First-principles data

fcc gold, (001) in-plane biaxial strain of +2%, no out-of-plane cell relaxation by PW91 -> calculated electronic band gap 0.00 eV; vs measured: unstrained Au (Fm-3m): band gap = 0 eV (a metal, no gap)
zinc-blende beryllium sulfide [F-43m, #216], at 3 GPa by GW (G₀W₀@PBE) -> calculated electronic band gap 4.36 eV; vs measured: BeS (F-43m) at ambient pressure: band gap = 5.5 eV
antifluorite potassium selenide by GW (G₀W₀@PBE) -> calculated electronic band gap 3.78 eV
ordered Hg0.5Cd0.5Se [R3m, #160], at the lattice parameters of HgZnSe2 by DFT (LDA) -> calculated electronic band gap 0.00 eV